DFT results

Within PBEsol, In1 Ir2 Sc1 (Fm-3m, cubic) is found to have a mean atomic volume of 16.3 Å³/atom.
As1 Se1 U1 (P4/nmm, tetragonal) was studied in r²SCAN, where its mean atomic volume equals 23.2 Å³/atom. In the lab, As1 Se1 U1 (P4/nmm) shows a volume of 22.11 Å³/atom (diffraction).